First-principles data

compound	symmetry	system	expt.	theory	remark	highest phonon wavenumber at q = 0 (without LO–TO splitting) [cm⁻¹]
nitratine (NaNO3)	R-3c	at 8 GPa	NaNO3 (R-3c): highest zone-centre phonon 1384 cm⁻¹ (powder, film, micro-Raman)	PET-OMat-S (machine-learned potential)	without LO-TO splitting	1428
Li₄NH	I4₁/a, tetragonal	+1% biaxial strain parallel to (100)	unstrained Li4NH (I41/a): highest zone-centre phonon 775 cm⁻¹ (powder, Raman spectroscopy)	PBEsol	without LO-TO splitting	910
TiHf₂NbSi₄	Pmmm, orthorhombic	-	-	PET-OMat-S (machine-learned potential)	without LO-TO splitting	363
RuNi₂Cu₂	I4/mmm, tetragonal	-	-	PET-OMat-S (machine-learned potential)	without LO-TO splitting	269